Calculated properties

Formula	Symmetry	System	Method	Remark	Result	observed
O6Sr2TiZr	No. 225	biaxially strained by +1% in the (111) plane	DFT (r2SCAN)	-	calculated smallest direct gap 2.806 eV	-
rhombohedral KNbO3	R3m	-	MS2	-	formation energy -2.60 eV per atom	KNbO3 (orthorhombic perovskite, Amm2): formation enthalpy = -1336 kJ/mol, or -2.769 eV/atom (powder, 298 K, oxide melt solution calorimetry with thermochemical cycle)
manganese(II) iodide	No. 12	+1.2% strain applied along the [010] axis	DFT (LDA)	doubtful	electron effective mass 1.33 electron masses	-
LiO6Pb2Re	No. 225	-	MACE-MPA-0 (machine-learned potential)	-	volume 12.9 Å³ per atom	-
GeMg4O12Si2Sn	No. 1	-	hybrid DFT (HSE06)	-	calculated smallest direct gap 4.737 eV	-
4H-BaRuO3	P63/mmc	+1% biaxial strain in the (0001) plane	DFT-PBEsol	-	strain normal to the (0001) plane -0.618 %	-
Hf3NbO8	No. 123	-	DFT-PBE	-	formation energy -3.18 eV per atom	-
γ-titanium monohydride	No. 131	biaxially strained by +3% in the (001) plane	DFT-PBE	-	calculated band gap 0.00 eV	-
tetragonal bilayer strontium ruthenate	-	-	DFT-PBE	-	density of states within about 0.4 eV of the Fermi level 0.418 states/eV per atom; spin polarisation near the Fermi level -22.17 %; largest spin moment on one atom 0.971 μB	-
Hg5S2Se2Te	No. 21	-	DFT-PBEsol	-	density 7.852 g/cm³; mean distance to the nearest neighbour 2.625 Å; lattice constant a 6.124 Å; lattice constant b 30.49 Å; lattice constant c 6.128 Å	-
marcasite-type RuAs2	Pnnm	-0.75% uniaxial strain along [010]	DFT-PBEsol	doubtful	hole mass (harmonic mean over directions) 0.193 m_e	-
BaCaMg4Sb4	P2/m	-	PET-OMat-S (machine-learned potential)	-	volume 31.1 Å³ per atom	-
Si4TiZr	No. 38	-	SevenNet-0 (machine-learned potential)	-	formation energy -0.61 eV per atom	-
Ge4SiSn2Zr	No. 8	ordered Cm structure with 0% unlike-atom pairs	DFT-PBEsol	-	calculated band gap 0.00 eV	-
BiCl2PrSe2	No. 99	-	hybrid DFT (HSE06)	-	largest spin moment on one atom 1.908 μB	-
PdPtSi	No. 216	-	MACE-MPA-0 (machine-learned potential)	without LO-TO splitting	highest zone-center phonon 206 cm⁻¹	-
wurtzite magnesium sulfide	-	input structure: wurtzite (B4)	PET-OMAD-S (machine-learned potential)	-	volume 22.5 Å³ per atom	MgS (Fm-3m): volume = 17.61 Å³/atom (diffraction)
CuFMgN	No. 156	-	DFT-PBE	-	density of states within about 0.2 eV of the Fermi level 1.197 states/eV per atom; mean Fermi velocity 1.184 10⁵ m/s	-
zirconium silicon selenide	No. 129	-	DFT-PBE	-	volume 18.8 Å³ per atom	volume = 18.30 Å³/atom (diffraction)
β-tin nitride	No. 176	-	PET-MAD-S 1.6 (machine-learned potential)	-	lowest optical phonon at the zone centre (negative if imaginary) 42.12 cm⁻¹	-
AsCoZr	No. 111	-	DFT (LDA)	-	density of states within about 0.4 eV of the Fermi level 0.554 states/eV per atom	-
Co4NbTa	No. 216	-1% strain applied along the [001] axis	PET-OMat-S (machine-learned potential)	-	energy relative to the unstrained cell 1.027 meV/atom; uniaxial stress, positive in tension -2.581 GPa	-
AuBi2Sb2	No. 41	-	DFT (r2SCAN)	-	volume 28.8 Å³ per atom	-
NbO8TaY2	No. 3	+1.5% strain applied along the [010] axis	RPBE	-	calculated band gap 3.57 eV	-
Al2FeO6Sc	No. 164	-	PET-OMat-S (machine-learned potential)	not the ground state	elastic constant C44 126.3 GPa	-
AlB3N4	No. 160	pressure: 0.5 GPa	rVV10	-	change in volume -1.613 %	-
TiCrAlC	P63mc	-	PET-OMat-S (machine-learned potential)	-	lowest optical phonon at the zone centre (negative if imaginary) 97.84 cm⁻¹	-
AgCu7O4	No. 12	biaxially strained by +1.5% in the (001) plane	PET-OMat-S (machine-learned potential)	-	volume 13.8 Å³ per atom	-
Hf2PtSi4V	No. 6	-1% strain applied along the [100] axis	PET-MAD-S 1.6 (machine-learned potential)	-	energy relative to the unstrained cell 1.216 meV/atom; uniaxial stress, positive in tension -2.271 GPa	-
CrAlO2Cl2	Pmm2	-1.5% uniaxial strain along [010]	LDA+U	-	magnetic moment 0.50 μB per atom	-
AsGaInP	No. 160	biaxially strained by +0.75% in the (0001) plane	MACE-MPA-0 (machine-learned potential)	without LO-TO splitting	highest zone-center phonon 325 cm⁻¹	-
HfO8TiZr2	No. 115	pressure: 8 GPa	DFT-PBE	-	volume 10.7 Å³ per atom	-